First-principles data

Calculations on WSeTe (#186) with HSE06@PBE yield a calculated smallest valence-to-conduction band gap at the same k-point of 1.744 eV.
Calculations on Ge2SnSiO8 (#1) with LAK (remark: doubtful: it includes the strain energy of another functional's geometry) yield a GeSiO4–GeSnO4 mixing energy (C2 endmembers as reference) of -3.326 meV/atom.
Calculations on Sn4SiCGe4 (#44) with GGA-PBEsol yield a D_calc of 5.614 g/cm³, an average distance from each atom to its closest neighbor of 2.403 Å, a cell parameter a of 3.999 Å, a length of lattice vector b of 20.77 Å, a c of 5.739 Å and a mean nearest-neighbour distance of Si of 2.179 Å.
Calculations on ilmenite-type MnSnO3 (R-3) with r²SCAN yield a highest spin moment of any atom of 4.155 μB.
Calculations on LiBGeO4 (#82) with GGA-PBEsol yield a cell parameter a of 4.510 Å, a c of 6.899 Å, a D_calc of 3.654 g/cm³, an average distance from each atom to its closest neighbor of 1.590 Å and a minimum nearest-neighbour distance of 1.475 Å. Measurements on it find a = 4.508 Å (powder XRD).
With LDA, we obtain for Bi4Sb4SeSTe10 (#1) a Bi2Sb2SeTe5–Bi2Sb2STe5 mixing energy (Cm endmembers as reference) of -0.178 meV/atom.
Calculations on PtPd2NiGe4 (#6) with GGA-PBEsol yield a cell parameter a of 5.625 Å, a length of lattice vector b of 3.582 Å, a c of 6.055 Å, a D_calc of 10.30 g/cm³, an average distance from each atom to its closest neighbor of 2.439 Å and an angle β between the conventional lattice vectors a and c of 90.17 °.
With GGA-PBE, we obtain for Ga on a lattice site in α-aluminum (1 in every 27 substituted) a cell parameter a of 4.047 Å, a mean dopant-site bond length (CN = 12) of 2.874 Å and a relative change in volume per atom of 0.453 %.
With HSE, we obtain for a neutral O vacancy (next to 2 Si) in TiSiO4 (P-6m2) (36-atom cell) a calculated largest energy gap near the Fermi level of 4.731 eV and a calculated HOMO-LUMO energy gap ΔEHL of 4.731 eV.
Calculations on RuPdSi4 (#166) with GGA-PBE yield a density of states within about 0.4 eV of the Fermi energy of 0.364 states/eV per atom.
With PBE+D3(BJ), we obtain for Cd2Zn2Te3Se (#160) (remark: doubtful: it includes the strain energy of another functional's geometry) an E_form of -0.33 eV/atom.
With GGA-PBE, we obtain for B replacing Si in 3C-silicon carbide (#216) (1 in every 16 substituted) a cell parameter a of 4.357 Å, a mean dopant-site bond length (CN = 4) of 1.753 Å and a relative change in volume per atom of -2.126 %.
With revTPSS, we obtain for a neutral vacancy on the B sublattice (site 2 of 2) in ReRuB4 (#187) (24-atom supercell, referenced to the pure elements) (remark: doubtful: it includes the strain energy of another functional's geometry) an E_f of 2.83 eV.
Calculations on As replacing Te (next to 3 W) in WMoTe4 (#187) (1 in every 16 substituted) with rVV10 yield a cell parameter a of 3.595 Å, a c of 14.01 Å, a mean dopant-site bond length (CN = 3) of 2.566 Å and a relative change in volume per atom of -1.765 %.
With GGA-PBEsol, we obtain for LiGdAg2 (#123) (remark: doubtful: the cell and its end members may not have kept one structure) a GdAg–LiAg mixing energy (Pm-3m endmembers as reference) of 109.4 meV/atom.
With LDA, we obtain for MgAl (10-10) (#166) (3.5 Å thick film) (remark: doubtful) a density of states within about 0.2 eV of the Fermi energy of 0.544 states/eV per atom.
Calculations on LiPt2 (Fd-3m) with GGA-PBEsol (remark: doubtful) yield a density of states within about 0.4 eV of the Fermi energy of 0.391 states/eV per atom.
Calculations on Ga substituting for Co in Co3PtSi4 (R3) (1 in 12) with GGA-PBEsol yield a substitution energy E_sub of 3.35 eV.
With optB88-vdW, we obtain for α-tin monoxide (#129) a calculated smallest valence-to-conduction band gap at the same k-point of 1.898 eV. As measured, SnO (P4/nmm) has a smallest direct gap of 2.5 eV.
With GGA-PBEsol, we obtain for Li2NbBiO6 (11-20) (#148) (7.8 Å thick film) an average distance from each atom to its closest neighbor of 1.935 Å, a separation of the film's two opposite outermost atomic planes of 7.123 Å and a minimum nearest-neighbour distance of 1.767 Å.
Calculations on rock-salt zinc sulfide with LDA yield a cell parameter a of 4.967 Å, a D_calc of 5.283 g/cm³, an average distance from each atom to its closest neighbor of 2.483 Å and a mean Zn–neighbor distance (6 nearest neighbors) of 2.483 Å. Measurements on ZnS (phase not stated) find a density of 4.08 g/cm³ (CVD material).
Calculations on a (10-11) film of Ti2O (about 11 Å thick, with Ni for the outermost Ti) with r²SCAN yield a density of states within about 0.2 eV of the Fermi energy of 0.630 states/eV per atom.
Calculations on NbS2Cl2 (#12) with PBE0@PBE yield a calculated smallest valence-to-conduction band gap at the same k-point of 2.963 eV.
With LDA, we obtain for chalcopyrite copper gallium diselenide (110) (5.9 Å thick film) an ionisation energy of 5.50 eV.
Calculations on Ti2CuAl3 (#8) with SevenNet-0 (machine-learned potential) (remark: without LO-TO splitting) yield a maximum zone-center phonon frequency (no LO-TO splitting) of 309 cm⁻¹.
With GGA-PBEsol, we obtain for HfZrN2 (#166) a density of states within about 0.4 eV of the Fermi energy of 0.318 states/eV per atom.
With GGA-PBE, we obtain for PbCdSSe (#160) a calculated energy band gap of 1.22 eV.
Calculations on Si7Ge3CSn3 (Cm) with PET-MAD-S 1.6 (machine-learned potential) yield a compression modulus of 75 GPa.
With HSE, we obtain for cubic BaZrO3 (Pm-3m) a calculated energy band gap of 4.74 eV. In the lab, it shows a band gap of 5.0 eV (perovskite, powder, optical spectroscopy).
With r²SCAN, we obtain for a neutral Cr-on-Ni antisite in Ti4CrFe2Ni (R3m) (32-atom cell) a density of states within about 0.4 eV of the Fermi energy of 0.741 states/eV per atom, an electron spin polarization in an energy window around EF of -31.66 %, a net spin magnetic moment per cell of 7.128 μB and a highest spin moment of any atom of 1.858 μB.
With PBE+D3(BJ), we obtain for TiSn3Se8 (#12) a cell parameter a of 24.23 Å, a length of lattice vector b of 3.769 Å, a c of 6.637 Å and an angle β between the conventional lattice vectors a and c of 105.9 °.
With HSE06@PBE, we obtain for a 2D form of InGaS2 a calculated energy band gap of 3.18 eV.